Simulation summary

LaRhPdP in Cmcm was studied in GGA-PBEsol, where its bulk modulus B_0 equals 137 GPa.
cubic MgCuP in F4̄3m, #216 was studied in HSE, where its theoretical band gap equals 1.55 eV.
monoclinic Ba₃(O₂)₄ in P2₁/m, #11 was studied in r²SCAN (remark: the magnetic order is undecided), where its magnetization M equals 0.18 Bohr magnetons per atom.
Experiment gives MgZn3O4 (alloy, P63mc) a band gap of 3.83 eV (film, optical absorption). Within HSE, MgZn3O4 in Cm is found to have a theoretical band gap of 3.08 eV.
rhombohedral CoNi₆N in R3̄, #148 was studied in r²SCAN, where its volume equals 10.2 Å^3/atom.
tetragonal CoPt₈ in I4/mmm, #139 was studied in r²SCAN, where its elastic shear modulus equals 87 GPa and its E-modulus equals 234 GPa.
Within r²SCAN, tetragonal CsRbLa₂Th₂Ti₂O₁₂ in P4̄, #81 is found to have a magnetization M of 0.00 Bohr magnetons per atom.
orthorhombic IrSi₂ in Pbca, #61 was studied in r²SCAN, where its magnetization M equals 0.00 Bohr magnetons per atom.